According to r²SCAN+rVV10, 3R graphite (C) (-1% biaxial strain in the (0001) plane) has a lattice constant a of 2.433 Å, a c-axis lattice parameter of 10.00 Å, a mass density of 2.335 g/cm³, an average nearest-neighbor distance of 1.405 Å, a minimum first-shell coordination distance d_min of C of 1.405 Å and a maximum distance from C to its first-shell neighbors of 1.405 Å. Measurements on unstrained C (graphite β, rhombohedral, R-3m) find a = 2.461, c = 10.064 Å (298 K). Measurements on unstrained C (phase not stated) find a density of 3.5 g/cm³ (293 K, higher of two allotrope values).
At the PBE level, TbV3Ga2 (space group P-62m) shows a lattice constant a of 9.515 Å and a c-axis lattice parameter of 4.045 Å.
At the PBEsol level, tetragonal FePt2Ni9 (space group P4/mmm, No. 123) (+1% biaxial strain in the (110) plane) shows a lattice constant a of 3.571 Å, a c-axis lattice parameter of 10.78 Å, a mass density of 11.77 g/cm³, an average nearest-neighbor distance of 2.484 Å, a minimum first-shell coordination distance d_min of Pt of 2.504 Å and a maximum distance from Pt to its first-shell neighbors of 2.587 Å.
At the PBEsol level, orthorhombic Ru4RhCo3 (space group Pmm2, No. 25) (+2% biaxial strain in the (001) plane) shows a lattice constant a of 2.688 Å, a cell length b of 4.196 Å, a c-axis lattice parameter of 8.900 Å, a mass density of 11.31 g/cm³, an average nearest-neighbor distance of 2.562 Å and a minimum first-shell coordination distance d_min of Co of 2.522 Å.
According to PBE, orthorhombic FeNiB (space group Amm2, No. 38) (+0.5% uniaxial strain along [001]) has a lattice constant a of 4.215 Å, a cell length b of 7.090 Å, a c-axis lattice parameter of 7.162 Å, a mass density of 7.780 g/cm³, an average nearest-neighbor distance of 2.129 Å and a minimum first-shell coordination distance d_min of Fe of 2.150 Å.
At the PBEsol level, orthorhombic KBiSn2O6 (space group Amm2, No. 38) (at 8 GPa) shows a lattice constant a of 8.037 Å, a cell length b of 5.644 Å, a c-axis lattice parameter of 5.717 Å, a mass density of 7.445 g/cm³, an average nearest-neighbor distance of 2.103 Å and an average nearest-neighbor distance at the 6-coordinate Sn site of 2.025 Å.
According to PBE, orthorhombic BaI2 (+1.5% uniaxial strain along [100]) has a lattice constant a of 9.105 Å, a cell length b of 5.389 Å, a c-axis lattice parameter of 10.80 Å, a mass density of 4.901 g/cm³, an average nearest-neighbor distance of 3.542 Å and a minimum first-shell coordination distance d_min of Ba of 3.518 Å. In experiments on BaI2 (Pnma), a = 8.922, b = 5.304, c = 10.695 Å (quoted from Brackett et al., on the paper's own axes). In experiments on unstrained BaI2 (C23, Pnma), the density is 5.15 g/cm³.
At the r²SCAN level, monoclinic ordered W0.375Mo0.625 (space group C2, No. 5) (-1.2% biaxial strain in the (001) plane) shows a lattice constant a of 5.406 Å, a cell length b of 17.65 Å, a c-axis lattice parameter of 2.769 Å, a mass density of 13.73 g/cm³, an average nearest-neighbor distance of 2.703 Å and a minimum first-shell coordination distance d_min of W of 2.702 Å.
At the PBE level, orthorhombic InGaAlAs3 (space group Imm2, No. 44) (-0.5% uniaxial strain along [010]) shows a lattice constant a of 4.161 Å, a cell length b of 4.145 Å, a c-axis lattice parameter of 17.72 Å, a mass density of 4.741 g/cm³, an average nearest-neighbor distance of 2.523 Å and a minimum first-shell coordination distance d_min of In of 2.635 Å.
According to PBE+D3(BJ), tetragonal NdOI (space group P4/nmm, No. 129) (at 2 GPa) has a lattice constant a of 4.023 Å, a c-axis lattice parameter of 8.466 Å, a mass density of 6.959 g/cm³, an average nearest-neighbor distance of 2.660 Å, a minimum first-shell coordination distance d_min of O of 2.313 Å and a maximum distance from O to its first-shell neighbors of 2.313 Å. In the lab, NdOI (P4/nmm) at ambient pressure shows a = 4.051, c = 9.172 Å.
At the PBEsol level, orthorhombic ordered Ta0.25Nb0.75N (space group Imm2, No. 44) (-1.2% biaxial strain in the (001) plane) shows a lattice constant a of 2.919 Å, a cell length b of 10.90 Å, a c-axis lattice parameter of 5.158 Å, a mass density of 10.43 g/cm³, an average nearest-neighbor distance of 2.174 Å and a minimum first-shell coordination distance d_min of Nb of 2.177 Å.
According to PBE+D3(BJ), VW2NbS8 (space group Pmm2) (+1% uniaxial strain along [100]) has a lattice constant a of 3.220 Å, a cell length b of 11.92 Å, a c-axis lattice parameter of 5.505 Å, a mass density of 6.034 g/cm³, an average nearest-neighbor distance of 2.392 Å and a minimum first-shell coordination distance d_min of V of 2.362 Å.
According to PBE, tetragonal ordered Hf0.5Ti0.5O2 (space group P-4m2, No. 115) (at 10 GPa) has a lattice constant a of 3.459 Å, a c-axis lattice parameter of 5.076 Å, a mass density of 7.939 g/cm³, an average nearest-neighbor distance of 1.979 Å, a minimum first-shell coordination distance d_min of Hf of 2.003 Å and a maximum distance from Hf to its first-shell neighbors of 2.003 Å. Measurements on Hf0.5Ti0.5O2 (Pbcn) at ambient pressure find a density of 7.21 g/cm³.
According to PBE, Nd2NiGa12 (space group P4/nbm) has a lattice constant a of 6.071 Å and a c-axis lattice parameter of 15.53 Å.
At the PBEsol level, tetragonal Ni3Cu4 (space group I4/mmm, No. 139) (at 8 GPa) shows a lattice constant a of 2.456 Å, a c-axis lattice parameter of 24.31 Å, a mass density of 9.746 g/cm³, an average nearest-neighbor distance of 2.435 Å, a minimum first-shell coordination distance d_min of Cu of 2.447 Å and a maximum distance from Cu to its first-shell neighbors of 2.489 Å.
According to PBEsol, tetragonal Ba3ZrTi2O9 (space group P4mm, No. 99) (-2.4% biaxial strain in the (001) plane) has a lattice constant a of 3.967 Å, a c-axis lattice parameter of 12.62 Å, a mass density of 6.210 g/cm³, an average nearest-neighbor distance of 2.109 Å, a minimum first-shell coordination distance d_min of Ba of 2.743 Å and a maximum distance from Ba to its first-shell neighbors of 3.196 Å.
At the PBEsol level, trigonal GaAlBN3 (space group P3m1, No. 156) (at 10 GPa) shows a lattice constant a of 2.918 Å, a c-axis lattice parameter of 7.227 Å, a mass density of 4.659 g/cm³, an average nearest-neighbor distance of 1.712 Å, a minimum first-shell coordination distance d_min of N of 1.502 Å and a maximum distance from N to its first-shell neighbors of 1.908 Å.
At the PBEsol level, stannite Cu2CdSiTe4 (space group I-42m) shows a lattice constant a of 6.084 Å, a c-axis lattice parameter of 11.77 Å, a mass density of 5.932 g/cm³, an average nearest-neighbor distance of 2.577 Å, a minimum first-shell coordination distance d_min of Cd of 2.807 Å and a maximum distance from Cd to its first-shell neighbors of 2.807 Å. As measured, Cu2CdSiTe4 (I-42m) has a = 6.12, c = 11.79 Å (tetragonal) and a density of 5.86 g/cm³ (stannite, 300 K, X-ray).
At the PBEsol level, KLaTiNbO6 (space group F-43m) (-0.8% uniaxial strain along [111]) shows a lattice constant a of 7.885 Å, a mass density of 5.620 g/cm³, an average nearest-neighbor distance of 2.121 Å, a minimum first-shell coordination distance d_min of O of 1.955 Å, a maximum distance from O to its first-shell neighbors of 1.986 Å and an average transverse strain of 0.256 %.
At the PBEsol level, tetragonal FePt2Ni3 (space group P4/mmm, No. 123) (-1% biaxial strain in the (001) plane) shows a lattice constant a of 2.609 Å, a c-axis lattice parameter of 10.72 Å, a mass density of 14.16 g/cm³, an average nearest-neighbor distance of 2.537 Å, a minimum first-shell coordination distance d_min of Pt of 2.603 Å and a maximum distance from Pt to its first-shell neighbors of 2.634 Å.
According to LDA, rhombohedral CoPt2NiSi2 (space group R-3m, No. 166) has a lattice constant a of 3.600 Å, a c-axis lattice parameter of 22.38 Å, a mass density of 11.18 g/cm³ and an average nearest-neighbor distance of 2.414 Å.
At the PBE level, orthorhombic CoPt3Si8 (space group Cmmm, No. 65) (-1.5% uniaxial strain along [001]) shows a lattice constant a of 8.062 Å, a cell length b of 11.61 Å, a c-axis lattice parameter of 3.929 Å, a mass density of 7.844 g/cm³, an average nearest-neighbor distance of 2.395 Å and a minimum first-shell coordination distance d_min of Si of 2.337 Å.
At the PBEsol level, tetragonal La2YScO6 (space group P4/mmm, No. 123) (at 3 GPa) shows a lattice constant a of 4.135 Å, a c-axis lattice parameter of 8.222 Å, a mass density of 5.995 g/cm³, an average nearest-neighbor distance of 2.199 Å and an average nearest-neighbor distance at the 6-coordinate Y site of 2.091 Å.
At the PBEsol level, trigonal VCr2 (space group P-3m1, No. 164) shows a lattice constant a of 2.715 Å, a c-axis lattice parameter of 5.659 Å, a mass density of 7.123 g/cm³ and an average nearest-neighbor distance of 2.411 Å.